DFT results

formula & symmetry & case & functional & result & experiment \\
\hline
Sr3Al2Sn2 & Immm, no. 71 & +1.5% isotropic strain within the (001) plane & DFT-PBEsol & a-axis lattice constant 4.528 Å; cell parameter along the b axis 4.960 Å; cell parameter along the c axis 19.68 Å; mass per unit volume 4.164 g/cm³; average nearest-neighbor distance 2.985 Å; minimum distance from Sn to its nearest neighbors 2.729 Å & Sr3Al2Sn2 (Immm): a = 4.465, b = 4.944, c = 19.795 Å (diffraction, on the paper's own axes) \\
rock-salt hafnium(III) nitride & Fm-3m, no. 225 & - & DFT-PBE & a-axis lattice constant 4.549 Å; mass per unit volume 13.58 g/cm³; average nearest-neighbor distance 2.274 Å & a = 4.52 Å (experimental value quoted from Structure Reports), density 13840 kg/m³ \\
ordered W0.5Mo0.5Se0.25Te1.75 & P3m1, no. 156 & - & rev-vdW-DF2 & a-axis lattice constant 3.516 Å; cell parameter along the c axis 27.98 Å; mass per unit volume 8.490 g/cm³; average nearest-neighbor distance 2.710 Å; minimum distance from Te to its nearest neighbors 2.732 Å; distance from Te to its farthest first-shell neighbor 2.746 Å & - \\
NaLuO2 & I4_1/amd, no. 141 & +2.25% isotropic strain within the (001) plane & DFT-PBE & a-axis lattice constant 4.634 Å; cell parameter along the c axis 9.850 Å; mass per unit volume 7.222 g/cm³; average nearest-neighbor distance 2.236 Å; minimum distance from Lu to its nearest neighbors 2.205 Å; distance from Lu to its farthest first-shell neighbor 2.331 Å & - \\
TiSeTe & P-3m1, no. 164 & - & PBE+D3(BJ) & a-axis lattice constant 3.565 Å; cell parameter along the c axis 12.82 Å; mass per unit volume 5.989 g/cm³; average nearest-neighbor distance 2.622 Å; minimum distance from Te to its nearest neighbors 2.794 Å; distance from Te to its farthest first-shell neighbor 2.794 Å & TiSeTe (CdI2 type, P-3m1): density 5.79 g/cm³ (X-ray diffraction) \\
AgPd2AuIn2 & P3m1 & +1.6% biaxial strain in the (11-20) plane & DFT-PBEsol & a-axis lattice constant 4.601 Å; cell parameter along the c axis 5.761 Å; mass per unit volume 11.95 g/cm³; average nearest-neighbor distance 2.753 Å; minimum distance from Ag to its nearest neighbors 2.740 Å; εzz (z normal to the (11-20) plane) -1.719 % & - \\
PbSi4C5 & R3m, no. 160 & -3.6% isotropic strain within the (0001) plane & DFT-PBE & a-axis lattice constant 3.102 Å; cell parameter along the c axis 40.37 Å; mass per unit volume 5.622 g/cm³; average nearest-neighbor distance 1.900 Å; minimum distance from C to its nearest neighbors 1.826 Å; distance from C to its farthest first-shell neighbor 1.903 Å & - \\
ordered WSe1.5Te0.5 & P-3m1, no. 164 & P-3m1-type order, 20% pairs of dissimilar atoms & PBE+D3(BJ) & a-axis lattice constant 3.332 Å; cell parameter along the c axis 26.07 Å; mass per unit volume 9.700 g/cm³; average nearest-neighbor distance 2.569 Å & - \\
GaAlAs2 & Pmn21 & - & DFT-PBE & a-axis lattice constant 4.056 Å; cell parameter along the b axis 7.024 Å; cell parameter along the c axis 6.676 Å; mass per unit volume 4.304 g/cm³; average nearest-neighbor distance 2.484 Å & - \\
WMo2N3 & Cmc2_1, no. 36 & -0.75% isotropic strain within the (001) plane & DFT (r2SCAN) & a-axis lattice constant 2.823 Å; cell parameter along the b axis 14.70 Å; cell parameter along the c axis 5.747 Å; mass per unit volume 11.63 g/cm³; average nearest-neighbor distance 2.161 Å; minimum distance from Mo to its nearest neighbors 2.168 Å & - \\
PrCo2C2 & Fddd, no. 70 & - & DFT-PBE & a-axis lattice constant 5.889 Å; cell parameter along the b axis 8.905 Å; cell parameter along the c axis 9.070 Å & - \\
calcite-type manganous carbonate & - & - & PBE+U & a-axis lattice constant 4.839 Å; cell parameter along the c axis 15.88 Å & a = 4.777, c = 15.664 Å (rhodochrosite) \\
TlSbPF & R3m, no. 160 & -1.5% strain applied along the [1-100] axis & rev-vdW-DF2 & a-axis lattice constant 3.823 Å; cell parameter along the c axis 22.35 Å; mass per unit volume 6.564 g/cm³; average nearest-neighbor distance 2.592 Å; minimum distance from F to its nearest neighbors 2.568 Å; distance from F to its farthest first-shell neighbor 2.573 Å & - \\
SnSi2 & Cm, no. 8 & +3.6% strain applied along the [100] axis & DFT-PBEsol & a-axis lattice constant 15.73 Å; cell parameter along the b axis 4.062 Å; cell parameter along the c axis 9.668 Å; mass per unit volume 3.911 g/cm³; average nearest-neighbor distance 2.449 Å; minimum distance from Si to its nearest neighbors 2.348 Å & - \\
In3GaSe4 & P3m1 & - & PBE+D3(BJ) & a-axis lattice constant 3.963 Å; cell parameter along the c axis 16.59 Å; mass per unit volume 5.372 g/cm³; average nearest-neighbor distance 2.616 Å & - \\
NaLaHfTiO6 & F-43m, no. 216 & - & DFT (r2SCAN) & a-axis lattice constant 7.947 Å; mass per unit volume 6.410 g/cm³; average nearest-neighbor distance 2.122 Å & - \\
AlB5N6 & R32, no. 155 & - & PBE+D3(BJ) & a-axis lattice constant 4.529 Å; cell parameter along the c axis 19.09 Å; mass per unit volume 2.425 g/cm³; average nearest-neighbor distance 1.487 Å & - \\
ordered PdGe0.5Si0.5 & P2_1, no. 4 & +2.4% isotropic strain within the (001) plane & DFT-PBEsol & a-axis lattice constant 5.083 Å; cell parameter along the b axis 4.832 Å; cell parameter along the c axis 4.929 Å; mass per unit volume 8.671 g/cm³; average nearest-neighbor distance 2.507 Å; minimum distance from Pd to its nearest neighbors 2.458 Å & - \\
ordered InGa0.5Al0.5O3 & Cm, no. 8 & -1% isotropic strain within the (001) plane & DFT-PBEsol & a-axis lattice constant 12.15 Å; cell parameter along the b axis 3.168 Å; cell parameter along the c axis 5.980 Å; mass per unit volume 6.132 g/cm³; average nearest-neighbor distance 1.912 Å; minimum distance from In to its nearest neighbors 2.017 Å & - \\
LaVO2S & P4/mmm, no. 123 & pressurized to 8 GPa & DFT-PBEsol & a-axis lattice constant 3.860 Å; cell parameter along the c axis 4.484 Å; mass per unit volume 6.312 g/cm³; average nearest-neighbor distance 2.152 Å; minimum distance from V to its nearest neighbors 1.930 Å; distance from V to its farthest first-shell neighbor 1.930 Å & - \\
Pt3TeSe5 & Cm, no. 8 & - & PBE+D3(BJ) & a-axis lattice constant 11.77 Å; cell parameter along the b axis 3.824 Å; cell parameter along the c axis 8.202 Å; mass per unit volume 9.973 g/cm³; average nearest-neighbor distance 2.544 Å; conventional-cell β 92.06 degrees & - \\
ordered Hf0.25Zr0.75 & P6_3/mmc, no. 194 & -0.8% isotropic strain within the (0001) plane & DFT-PBEsol & a-axis lattice constant 6.303 Å; cell parameter along the c axis 5.122 Å; mass per unit volume 8.520 g/cm³; average nearest-neighbor distance 3.138 Å; minimum distance from Zr to its nearest neighbors 3.138 Å; distance from Zr to its farthest first-shell neighbor 3.162 Å & - \\
Hf2NbTiO8 & P-42m & +1.6% uniaxial strain along [001] & DFT-PBE & a-axis lattice constant 5.068 Å; cell parameter along the c axis 5.092 Å; mass per unit volume 7.945 g/cm³; average nearest-neighbor distance 1.981 Å; minimum distance from Nb to its nearest neighbors 2.027 Å; distance from Nb to its farthest first-shell neighbor 2.027 Å & - \\
NbCr5B3 & Pmma, no. 51 & - & DFT-PBE & a-axis lattice constant 10.04 Å; cell parameter along the b axis 2.988 Å; cell parameter along the c axis 6.143 Å & - \\
Ti4NbN5 & R-3m & - & DFT-PBE & a-axis lattice constant 3.019 Å; cell parameter along the c axis 37.34 Å; mass per unit volume 5.990 g/cm³; average nearest-neighbor distance 2.131 Å; minimum distance from Ti to its nearest neighbors 2.114 Å; distance from Ti to its farthest first-shell neighbor 2.131 Å & - \\
Ba2ZrSi2O8 & P4bm, no. 100 & - & DFT-PBE & a-axis lattice constant 8.842 Å; cell parameter along the c axis 5.268 Å; mass per unit volume 4.436 g/cm³; average nearest-neighbor distance 1.837 Å; minimum distance from Si to its nearest neighbors 1.605 Å; distance from Si to its farthest first-shell neighbor 1.679 Å & - \\
CuAu-I ordered In0.5Ga0.5As & - & - & DFT-PBE & a-axis lattice constant 4.216 Å; cell parameter along the c axis 5.993 Å; mass per unit volume 5.213 g/cm³; average nearest-neighbor distance 2.556 Å; minimum distance from In to its nearest neighbors 2.650 Å; distance from In to its farthest first-shell neighbor 2.650 Å & - \\
stannite copper zinc tin selenide & - & - & DFT-PBE & a-axis lattice constant 5.766 Å; cell parameter along the c axis 11.54 Å; mass per unit volume 5.430 g/cm³; average nearest-neighbor distance 2.467 Å & a = 5.684, c = 11.353 Å (stannite, XRD), density 5.67 g/cm³ (stannite, 298 K) \\
ordered Ge0.25Si0.75O2 & C2, no. 5 & -1.6% strain applied along the [010] axis & DFT (r2SCAN) & a-axis lattice constant 7.074 Å; cell parameter along the b axis 6.938 Å; cell parameter along the c axis 6.924 Å; mass per unit volume 2.784 g/cm³; average nearest-neighbor distance 1.626 Å; minimum distance from O to its nearest neighbors 1.611 Å & - \\
ordered Hf0.5Ti0.5O2 & P-4m2, no. 115 & pressurized to 6 GPa & DFT (r2SCAN) & a-axis lattice constant 3.452 Å; cell parameter along the c axis 5.078 Å; mass per unit volume 7.966 g/cm³; average nearest-neighbor distance 1.972 Å; minimum distance from Ti to its nearest neighbors 1.949 Å; distance from Ti to its farthest first-shell neighbor 1.949 Å & Hf0.5Ti0.5O2 (Pbcn) at ambient pressure: density 7.21 g/cm³ \\
GeSi2O6 & C222, no. 21 & -1% strain applied along the [001] axis & DFT (r2SCAN) & a-axis lattice constant 5.139 Å; cell parameter along the b axis 9.071 Å; cell parameter along the c axis 5.601 Å; mass per unit volume 2.859 g/cm³; average nearest-neighbor distance 1.622 Å; minimum distance from Ge to its nearest neighbors 1.726 Å & - \\
ordered W0.25Mo0.75N & P-6m2, no. 187 & +3% isotropic strain within the (0001) plane & DFT-PBE & a-axis lattice constant 2.947 Å; cell parameter along the c axis 11.27 Å; mass per unit volume 10.34 g/cm³; average nearest-neighbor distance 2.182 Å; minimum distance from N to its nearest neighbors 2.159 Å; distance from N to its farthest first-shell neighbor 2.280 Å & - \\